Computed values

Task: estimate the rev-vdW-DF2 result for W5B21 (P6_3/m) (remark: in the model cell's axes, which needn't be the real crystal's).
Answer: single-crystal elastic constant C11 610 GPa, single-crystal elastic constant C12 112 GPa, single-crystal elastic constant C13 149 GPa, single-crystal elastic constant C33 530 GPa, single-crystal elastic constant C44 258 GPa and single-crystal elastic constant C66 249 GPa

Q: What does revTPSS give for CuAs2O4 (P42/mbc)?
A: The calculated direct band gap is 1.47 eV.

Q: What does rev-vdW-DF2 give for perovskite TbMnO3?
A: The volume per atom is 11.3 Å^3/atom.
As measured, it has a volume of 11.43 Å³/atom (diffraction).

Task: estimate the HSE06+D3 result for HfRh3 (Pm-3m).
Answer: net spin moment 0.00 μ_B/atom